Simulation summary

With SCAN, we obtain for RbFeO$_{6}$I [P312] (external pressure of 5 GPa) a maximum local spin moment of 1.651 Bohr magnetons. With MACE-MPA-0 (machine-learned potential), we obtain for Ca$_{2}$Au$_{2}$AsSb [P3m1] (+2% equibiaxial strain in (0001)) a strain energy of 7.585 meV per atom and an average in-plane stress (tensile positive) of 2.369 GPa. With HSE06, we obtain for VPSe [Immm] a magnetic moment of 0.3 μB/atom. Calculations on CrCu$_{3}$ [Pm$\bar{3}$m] (using the CrIr$_{3}$ cell parameters) with r²SCAN yield a Debye characteristic temperature from elastic data of 314.5 K. Calculations on Cu$_{3}$AsSe$_{4}$ [I$\bar{4}$2m] (+1% equibiaxial strain in (110)) with PBEsol yield a cell volume per atom of 21 Å³ per atom. With PET-OMat-S (machine-learned potential), we obtain for Y$_{2}$CoReCSi$_{2}$ [Cm] a cell volume per atom of 16 Å³ per atom. Calculations on Hf$_{3}$SiC [Cmcm] with PBEsol yield a density of states within about 0.2 eV of the Fermi energy of 0.527 states/eV per atom. Calculations on BaSiBr$_{6}$ [Fm$\bar{3}$m] with MGGAC yield a calculated electronic band gap of 2.7 eV. With LDA, we obtain for NpSn$_{3}$ [Pm$\bar{3}$m] (+4.5% equibiaxial strain in (001)) a magnetic moment of 0.0 μB/atom. With GW (G₀W₀@r2SCAN), we obtain for CsRb3Cd4O2Se4 [P1] a calculated electronic band gap of 2.5 eV. Calculations on MnSnS$_{4}$ [P2/m] (spin polarization neglected) with LDA yield a density of states within about 0.4 eV of the Fermi energy of 0.982 states/eV per atom. Calculations on Sr2TeCl2 [P-3m1] with HSE06+D3(BJ) yield a calculated electronic band gap of 3.9 eV. Calculations on Cu2CoSnS4 [I-42m] with PET-OMat-S (machine-learned potential) (remark: not the ground state) yield a cell volume per atom of 20 Å³ per atom. As measured, it has a volume of 19.63 Å³/atom (diffraction). Calculations on Gd$_{2}$CN$_{2}$O$_{2}$ [P$\bar{3}$m1] (-0.75% equibiaxial strain in (0001)) with MS1 yield a harmonic mean of the directional hole effective masses of 3.420 m_0 and a maximum local spin moment of 6.821 Bohr magnetons. Calculations on Ru8Cu [I4/mmm] with PBEsol yield a c$_{33}$ of 493.4 GPa, a c$_{44}$ of 231.6 GPa, a Poisson's ratio from the Hill-averaged bulk and shear moduli of 0.258, a polycrystalline longitudinal elastic wave velocity v$_{l}$ of 6.717 km s⁻¹, an isotropic aggregate V$_{S}$ of 3.838 km s⁻¹ and a Debye characteristic temperature from elastic data of 537.0 K. Calculations on K4Na2PBi [P-6m2] with PET-MAD-S 1.6 (machine-learned potential) yield a K$_{0}$ of 15 GPa. With LDA, we obtain for CoSi2 [P6/mmm] (remark: doubtful: it includes the strain energy of another functional's geometry) an E$_{f}$ of 0.3 eV/atom. Measurements on CoSi2 (Fm-3m) find a formation enthalpy of -102.9 kJ/mol. With LDA, we obtain for C$_{4}$H$_{10}$O [P1] (external pressure of 6 GPa) a cell volume per atom of 6 Å³ per atom. Experiment gives C4H10O (P1) at ambient pressure a volume of 7.99 Å³/atom (110 K, diffraction). Calculations on V$_{3}$GaC [Pm$\bar{3}$m] with HSE06 (remark: doubtful) yield a polycrystalline longitudinal elastic wave velocity v$_{l}$ of 7.662 km s⁻¹, an isotropic aggregate V$_{S}$ of 4.697 km s⁻¹ and a Debye characteristic temperature from elastic data of 653.4 K. With HSE06+D3, we obtain for BaIn$_{2}$O$_{4}$ [R$\bar{3}$m] (+1.8% shear, axes [1$\bar{1}$00] and [11$\bar{2}$0]) a calculated direct gap E$_{g}$,dir of 2.708 eV, a strain energy of 0.335 meV per atom and a tangential stress of 0.350 GPa. Experiment gives unstrained BaIn2O4 (monoclinic, P21/c) a band gap of 2.8 eV (powder, diffuse reflectance). Calculations on CrSbF6 [R-3] with HSE06 (remark: doubtful: it relaxed to a cell whose proportions differ from the given one's by over 8%) yield a magnetic moment of 0.4 μB/atom. With HSE06, we obtain for YOs3B2 [P6/mmm] an E$_{f}$ of -0.4 eV/atom. Calculations on Ti2AlC MAX phase [P63/mmc] (-2% uniaxial strain along [1-100]) with PBEsol yield a density of states within about 0.2 eV of the Fermi energy of 0.347 states/eV per atom, a strain energy of 5.344 meV per atom and a uniaxial stress (tension positive) of -6.198 GPa. With HSE06, we obtain for Gd2AgPtAl8Ge4 [C2/m] a density of states within about 0.4 eV of the Fermi energy of 0.168 states/eV per atom, a spin polarization around the Fermi energy of 9.75 % and a maximum local spin moment of 7.119 Bohr magnetons. With HSE06, we obtain for BaAl2In2O7 [P63/m] (at 4.5 GPa) a CBM effective mass of 0.38 m_0. Calculations on K$_{2}$Ba$_{2}$SbBi [P4mm] with SCAN+rVV10 yield a CBM effective mass of 0.25 m_0. With PET-OMat-S (machine-learned potential), we obtain for Sc2ZnS [Cmcm] a K$_{0}$ of 85 GPa. With HSE06, we obtain for Rb$_{2}$PdHg$_{2}$Cl$_{8}$ [C2/m] a calculated electronic band gap of 3.5 eV. Calculations on TaMoSSe3 [P3m1] with PBEsol+DMFT yield a maximum long-time d-shell magnetic moment in the paramagnetic phase of 0.151 Bohr magnetons, a largest equal-time local magnetic moment of any d shell of 1.819 Bohr magnetons and a quasiparticle mass renormalization of 1.070. With PBEsol, we obtain for cubic ScN a density of states within about 0.2 eV of the Fermi energy of 0.031 states/eV per atom. Calculations on MgHg$_{2}$S$_{3}$ [Cc] with WC yield a calculated electronic band gap of 0.5 eV. Calculations on Ba2LaRuO6 [No. 148] (+3% uniaxial strain along [0001], other dimensions held) with r²SCAN yield a magnetic moment of 0.3 μB/atom.